Formula  Symmetry  System  Method  Remark  Result  measured
ordered AlP0.25As0.75  I-42m, No. 121  -  GFN1-xTB (tight binding)  -  G_VRH 30.72 GPa; Young's modulus (Voigt–Reuss–Hill average) 80.15 GPa; C11 94.74 GPa; C12 55.17 GPa; C13 55.51 GPa; C33 93.70 GPa  -
Sn3Ag5Ni4  P3m1, No. 156  -  SevenNet-0 (machine-learned potential)  without LO-TO splitting  highest-frequency Γ mode without LO–TO splitting 186 cm⁻¹  -
Al2InScN4  P2/m, No. 10  -  GW (G0W0 from PBE)  -  calculated smallest direct gap 3.001 eV  -
Al4HgNiMn2  Pmmm, No. 47  on the lattice of Mn2NiZnAl4  DFT-PBEsol  -  electronic DOS in a window of about ±0.2 eV centered on the Fermi energy 0.533 states/eV per atom; near-E_F spin polarization -29.64 %; largest local spin magnetic moment μ_spin 2.188 μB  -
CeAg2Ga2  I4/mmm  -  PET-OMat-S (machine-learned potential)  -  lowest ω_opt(Γ) (< 0 if imaginary) 64.50 cm⁻¹  -
Ta3TiC4  Pmmm  +3% uniaxial strain along [010]  DFT-PBE  -  atomic volume 11.2 Å^3/atom  -
Pt3CaBaO8  R3m, No. 160  -  revTPSS  doubtful: it includes the strain energy of another functional's geometry  E_f -1.24 eV atom⁻¹  -
cubic lanthanum aluminum oxide  -  -2% biaxial strain in the (111) plane  GW (G0W0 from PBEsol)  -  calculated band gap 4.87 eV  unstrained LaAlO3 (perovskite, R-3c): band gap 5.6 eV
zinc(II) sulfide  P3121, No. 152  -  DFT-PBE  -  calculated band gap 0.00 eV  ZnS (sphalerite, F-43m): band gap 3.6 eV (at Γ)
gallium(III) arsenide  -  -  GFN1-xTB (tight binding)  without LO-TO splitting  highest-frequency Γ mode without LO–TO splitting 213 cm⁻¹  highest zone-centre phonon 269.1 cm⁻¹ (polycrystal, 295 K, micro-Raman)
rock-salt yttrium monoarsenide  -  -2.25% uniaxial strain along [001], other dimensions held  DFT-PBE  without LO-TO splitting  highest-frequency Γ mode without LO–TO splitting 206 cm⁻¹  -
Mo2WNb  Cmm2, No. 35  +3% uniaxial strain along [100]  DFT-PBE  -  electronic DOS in a window of about ±0.2 eV centered on the Fermi energy 0.511 states/eV per atom; average band velocity magnitude at E_F 6.685 10⁵ m/s; energy relative to the unstrained structure 15.48 meV per atom; uniaxial normal stress (compression negative) 9.583 GPa  -